DFT results

Crystal, Space group, Case, expt., Method, Result
chalcopyrite copper indium telluride, -, shear strain of +5.4% between the [110] and [001] directions, -, CHGNet 0.3.0 (machine-learned potential), lowest optical phonon at the zone centre (negative if imaginary) 19.62 cm⁻¹
rhombohedral lanthanum aluminate, -, +2.4% equibiaxial strain in (10-10), unstrained LaAlO3 (R-3c): thermal conductivity = 9 W/(m K) (295 K), r2SCAN, lowest optical phonon at the zone centre (negative if imaginary) 60.57 cm⁻¹; mean lattice thermal conductivity at 300 K 8.660 W/(m K); mean lattice thermal conductivity at 300 K with a single isotope of each element 8.665 W/(m K)
Zn3PbSeTe3, Pmm2, -, -, PET-MAD-S 1.6 (machine-learned potential), lowest optical phonon at the zone centre (negative if imaginary) 26.83 cm⁻¹
LaPd2In, R-3m, -, -, PBEsol, lowest optical phonon at the zone centre (negative if imaginary) 73.89 cm⁻¹
GaHgSSe, R3m, -, -, r2SCAN+D3(BJ), lowest optical phonon at the zone centre (negative if imaginary) 10.71 cm⁻¹
Cu2NaKSe2, P-3m1, "-3% (0001) biaxial strain, out-of-plane dimension fixed", -, PBEsol, lowest optical phonon at the zone centre (negative if imaginary) 53.45 cm⁻¹
AlNiGe, F-43m, at a pressure of 12 GPa, -, PET-OMAD-S (machine-learned potential), lowest optical phonon at the zone centre (negative if imaginary) 251.4 cm⁻¹
NbTa5Ti2, I4/mmm, -, -, PET-OMAD-S (machine-learned potential), lowest optical phonon at the zone centre (negative if imaginary) 47.49 cm⁻¹
kotulskite (palladium monotelluride), -, +1% equibiaxial strain in (0001), -, rev-vdW-DF2, lowest optical phonon at the zone centre (negative if imaginary) 77.67 cm⁻¹
MoNbNi, Ima2, -, -, SevenNet-0 (machine-learned potential), lowest optical phonon at the zone centre (negative if imaginary) 85.94 cm⁻¹
dititanium nitride, P-3m1, lattice fixed to that of Hf2N, -, HSE06, lowest optical phonon at the zone centre (negative if imaginary) 191.3 cm⁻¹
ZnTi6Sb2, P-62m, -, -, PET-OMAD-S (machine-learned potential), lowest optical phonon at the zone centre (negative if imaginary) 111.2 cm⁻¹